compound  space group  system  functional  remark  result  lab value
rock-salt CaS  Fm-3m  +2.4% biaxial strain in the (001) plane  DFT-LDA  -  volume 22.6 Å³/atom  unstrained CaS (Fm-3m): volume = 23.03 Å³/atom (diffraction)
zinc blende ZnS  -  -1.5% biaxial strain in the (001) plane  GGA-PBEsol  -  lowest optical phonon at the zone centre (negative if imaginary) 284.8 cm⁻¹; mean lattice thermal conductivity at 300 K 46.02 W/(m K); lattice thermal conductivity across the c axis at 300 K 45.06 W/(m K); lattice thermal conductivity along the c axis at 300 K 47.93 W/(m K); mean lattice thermal conductivity at 300 K with a single isotope of each element 54.05 W/(m K)  unstrained ZnS (F-43m): thermal conductivity = 27 W/(m K) (m-ZnS grade); unstrained ZnS (cubic, F-43m): thermal conductivity = 0.27 W/(cm K) (300 K); unstrained ZnS (zincblende, F-43m): thermal conductivity = 26.4 W/(m K) (273 K, mineral)
Hf2Pd  I4/mmm  -  GGA-PBEsol  -  lowest optical phonon at the zone centre (negative if imaginary) 116.3 cm⁻¹; resistivity from phonons at 300 K (in the basal plane) 14.91 μΩ cm; resistivity from phonons at 300 K (along c) 16.90 μΩ cm; electron-phonon coupling constant λ 0.325; electrons' mean free path at 300 K 8.913 nm  -
ScCuS2  P3m1  -  PET-OMAD-S (machine-learned potential)  -  volume 17.5 Å³/atom  volume = 18.40 Å³/atom (diffraction)
MgBe2N2  P-3m1  -1% uniaxial strain along [0001]  DFT-LDA  -  calculated smallest direct gap 5.264 eV  -
L12-ordered CuAu3  -  -  PET-OMAD-S (machine-learned potential)  -  longitudinal speed of sound in a polycrystal 3.413 km/s; transverse speed of sound in a polycrystal 1.410 km/s; elastic Debye temperature 190.0 K  -
ScAl2N3  P3m1  +3% uniaxial strain along [0001]  GW (G₀W₀@PBE)  -  calculated smallest direct gap 4.138 eV  -
TaWMoP3  P3m1  -  r2SCAN meta-GGA  -  resistivity times mean free path, ρλ (in the basal plane) 14.61 10⁻¹⁶ Ω m²; resistivity times mean free path, ρλ (along c) 10.55 10⁻¹⁶ Ω m²; Poisson's ratio (Hill average) 0.248; longitudinal speed of sound in a polycrystal 6.341 km/s; transverse speed of sound in a polycrystal 3.672 km/s; elastic Debye temperature 493.6 K  -
ordered AlP0.5As0.5  R-3m  -  GGA-PBEsol  without LO-TO splitting  highest zone-center phonon 323 cm-1  -
aluminium antimonide  -  at 6 GPa  GW (G₀W₀@PBE)  -  calculated smallest direct gap 3.092 eV  AlSb (F-43m) at ambient pressure: smallest direct gap = 2.3 eV (300 K)
MgBeSe2  P3m1  -  DFT-LDA  -  electron effective mass 0.21 m_e  -
layered perovskite dipotassium tetrafluorozincate  -  -  r2SCAN meta-GGA  -  volume 15.3 Å³/atom  volume = 15.42 Å³/atom (diffraction)
AlB2-type titanium diboride  -  -4.5% biaxial strain in the (0001) plane, other dimensions held  r2SCAN meta-GGA  -  density of states within about 0.2 eV of the Fermi level 0.108 states/eV per atom; Drude plasma energy (mean over directions) 4.211 eV; Drude plasma energy (in the basal plane) 4.243 eV; Drude plasma energy (along c) 4.145 eV; resistivity times mean free path, ρλ (mean over directions) 20.75 10⁻¹⁶ Ω m²; resistivity times mean free path, ρλ (in the basal plane) 20.04 10⁻¹⁶ Ω m²  -
gold  -  +3% biaxial strain in the (110) plane  BLYP  -  density of states within about 0.2 eV of the Fermi level 0.295 states/eV per atom; mean Fermi velocity 13.66 10⁵ m/s; Drude plasma energy (mean over directions) 8.513 eV; resistivity times mean free path, ρλ (mean over directions) 9.332 10⁻¹⁶ Ω m²; mean in-plane stress, positive in tension 3.419 GPa  unstrained Au (Fm-3m): plasma energy = 8.9 eV (Drude fit with constant interband permittivity)
C15 ZrMo2  Fd-3m  at 10 GPa  DFT-LDA  -  density of states within about 0.2 eV of the Fermi level 0.525 states/eV per atom  -
RuNbN2  P-6m2  -  AM05  -  density of states within about 0.2 eV of the Fermi level 0.898 states/eV per atom; mean Fermi velocity 2.580 10⁵ m/s  -